Calculated properties

crystal	symmetry	observed	functional	average volume per atom [Å³/atom]
post-perovskite NaIrO<sub>3</sub>	-	-	r²SCAN	11.2
C15 LaOs2	Fd-3m	volume 19.29 Å³/atom (diffraction)	r2SCAN+rVV10	19.0
W<sub>17</sub>O<sub>47</sub>	P2/m, No. 10	volume 13.41 Å³/atom (diffraction)	r²SCAN	13.4
Ge<sub>2</sub>BP	I-42d, No. 122	-	r²SCAN	16.8